First-principles data

Calculations on orthorhombic iron diantimonide in Pnnm with r2SCAN (remark: doubtful: the gap is so narrow that the bands may be crossed or inverted) yield a theoretical smallest direct gap of 0.407 eV. Experiment gives it a smallest direct gap of 0.13 eV (marcasite, optical conductivity).
With HSEsol, we obtain for a 2D slab of ordered W0.5Mo0.5O3 a theoretical smallest direct gap of 3.411 eV.